- AgSnSb in F-43m: r²SCAN+rVV10 volume per atom 25.9 Å3/atom
- skippenite (Bi2Se2Te) in #166, +1.5% biaxial strain in the (0001) plane: r²SCAN+D3(BJ) (remark: without LO-TO splitting) ω_max(Γ) 166 cm-1; vs expt.: unstrained Bi2Se2Te (rhombohedral tetradymite-type, R-3m): highest zone-centre phonon = 159 cm⁻¹ (300 K, polarised micro-Raman)
- Zr2AlSi2 (zirconium aluminum silicide) in #71: r2SCAN ρ(300 K) 22.6 uOhm cm
- BaNi2P2 (barium nickel phosphide) in #139, +3.6% biaxial strain in the (001) plane: vdW-DF (remark: without LO-TO splitting) ω_max(Γ) 295 cm-1